rigid-ion Morse (force field) predicts that BaCaSn2O6 in P4/mmm (-1.6% biaxial strain in the (001) plane) has a mean atomic volume of 13.2 Å³/atom.

DFT-PBEsol predicts that tetragonal In2SbF in P4/nmm has a D_calc of 6.459 g/cm3, an average nearest-neighbor distance of 2.720 Å, a cell parameter a of 4.012 Å, a lattice constant c of 11.83 Å and an average distance from the Sb site to its 5 nearest neighbors of 3.011 Å.

PBE+D3 predicts that LuNaSSe in I41md (+1.5% uniaxial strain along [110]) has a harmonic mean of the directional hole effective masses of 0.421 m_e, an energy difference ΔE with respect to the unstrained lattice of 1.671 meV per atom and a uniaxial stress (tension positive) of 1.511 GPa.

HSE06@PBE gives La4S5O in Cm (-2.4% biaxial strain in the (001) plane) a calculated direct gap Eg,dir of 3.488 eV.

DFT-r2SCAN gives TaNb5N6 in P-6 a cell parameter a of 5.224 Å, a lattice constant c of 5.813 Å, a D_calc of 8.818 g/cm3 and an average nearest-neighbor distance of 2.086 Å.

MACE-MPA-0 (machine-learned potential) predicts that trigonal Ti3Nb3C4 in P-3m1 (at 2.5 gigapascals) has a mean atomic volume of 12.9 Å³/atom.

DFT-PBE gives monoclinic ordered Ge0.25Si0.75O2 in C2 (ε_biax = -1% in the (001) plane) an energy difference ΔE with respect to the unstrained lattice of 0.883 meV per atom and a ⟨σ∥⟩ (tension positive) of -0.556 GPa.

PET-MAD-S 1.6 (machine-learned potential) predicts that cubic AlRe3 in Fm-3m has a vL (polycrystal) of 4.657 km s⁻¹, a transverse acoustic velocity vT in polycrystalline form of 1.893 km s⁻¹ and an elastic Debye temperature θD of 262.1 K.

revPBE+D3(BJ) predicts that rhombohedral CdInAlO4 in R3m has a calculated direct gap Eg,dir of 1.165 eV.

DFT (LDA) predicts that NiAs-type AlP (P = 2 GPa, initial structure type NiAs) has an electronic DOS in a window of about ±0.2 eV centered on the Fermi energy of 0.164 states/eV per atom, an average Fermi velocity of 5.944 10⁵ m/s and an enthalpy relative to the P63/mmc phase of -479.0 meV per atom.

bond-order (force field) predicts that cubic ZnTe in F-43m (ε_biax = +2.4% in the (001) plane) (remark: without LO-TO splitting) has an ω_max(Γ) of 238 1/cm. In the lab, unstrained ZnTe (zinc blende, F-43m) shows a highest zone-centre phonon of 177 cm⁻¹ (single crystal, 300 K, off-resonance Raman).

DFT-r2SCAN predicts that Ga4NPAs2 in R3m has an electronic DOS in a window of about ±0.2 eV centered on the Fermi energy of 0.058 states/eV per atom.

DFT-PBE predicts that monoclinic ordered Hf0.5Zr0.5C in Cm has a ΔHf of -0.97 eV/atom.

DFT-HSE06 predicts that YSc5N6 in P-3m1 has a calculated band gap Eg of 0.89 eV.

DFT-PBEsol predicts that M'-YTaO4 in P2/c (+1% [001] uniaxial strain) has a mean atomic volume of 12.2 Å³/atom. Measurements on unstrained YTaO4 (P2/c) find a volume of 12.21 Å³/atom (diffraction).

DFT-r2SCAN gives SnPbSeTe in P4/mmm (+3% uniaxial strain along [001], other dimensions held) an energy difference ΔE with respect to the unstrained lattice of 9.605 meV per atom and a uniaxial stress (tension positive) of 3.111 GPa.